DFT results

We ran r2SCAN+D4 on NbSeI$_3$ [C2/c, monoclinic] and found that its formation energy is -0.6 eV per atom.

We ran r2SCAN+rVV10 on RbBr$_5$ [I4/mmm, tetragonal] and found that its ρ$_{calc}$ is 3.43 g/cm3 and its cohesive energy is 2.01 eV per atom.

When GaRh3Se5 [Pmn21] is calculated with r2SCAN+rVV10, the atomic volume is 18 Å3/atom.

We ran r2SCAN meta-GGA on ZnMnS2 [P3m1] and found that its ρ$_{calc}$ is 3.74 g/cm3 and its cohesive energy is 3.69 eV per atom.

We ran r2SCAN+U on cesium chromium trichloride [I4/mcm, tetragonal] and found that its atomic volume is 27 Å3/atom. Experiment gives CsCrCl3 (P63mc) a volume of 28.38 Å³/atom (diffraction).

When Li3Fe2(PO4)3 [R-3] (element: Li) is calculated with r2SCAN+U, the mean binding energy of the Li is 5.32 eV per atom, the mean voltage for removing all the Li is 5.32 V, the swelling with the Li, against the emptied crystal is 2.9 %, the energy above rivals with all the Li removed is 177 meV per atom and the mean voltage of taking out all its Li is 5.32 V.

When NbPtSn [F$\bar{4}$3m, cubic] is calculated with GGA-PBE, the maximum local moment m$_{max}$ is 0.61 Bohr magnetons, the magnetization is 0.17 T, the magnitude of the spin polarization at the Fermi level is 71 % and the E(lowest non-FM order) − E(FM) is 29 meV per magnetic atom.

We ran r2SCAN meta-GGA on GdPdAuIn [P4/nmm, tetragonal] and found that its shear modulus of elasticity is 15 GPa and its Young's modulus is 44 GPa.